Simulation summary

Calculations on AgAsSe2 in #166 with HSE06+D3 yield a volume of 20.3 Å³ per atom. Experiment gives AgAsSe2 (R-3m) a volume of 22.54 Å³/atom (diffraction).
Calculations on CsCl-type thallium bromide with GGA-PBEsol yield a volume of 30.0 Å³ per atom. Experiment gives it a volume of 31.52 Å³/atom (diffraction).
With AM05, we obtain for HfAg in P4/nmm a volume of 18.8 Å³ per atom.
Calculations on Bi4O9B2 in #14 with HSE yield a volume of 13.8 Å³ per atom. As measured, it has a volume of 13.55 Å³/atom (diffraction).
With DFT-LDA, we obtain for AuEuSb in #194 a volume of 24.4 Å³ per atom. Measurements on it find a volume of 26.70 Å³/atom (diffraction).
With r²SCAN, we obtain for magnesium aluminate spinel a volume of 9.5 Å³ per atom. In experiments on it, the volume is 9.42 Å³/atom (diffraction).
Calculations on cubic strontium titanate in #221 with revPBE yield a volume of 12.4 Å³ per atom. In experiments on it, the volume is 11.85 Å³/atom (diffraction).
With GGA-PBEsol, we obtain for Mn3Al2Si3O12 in Ia-3d a volume of 9.8 Å³ per atom. In experiments on Mn3Al2Si3O12 (Ia-3d), the volume is 9.83 Å³/atom (293 K, diffraction).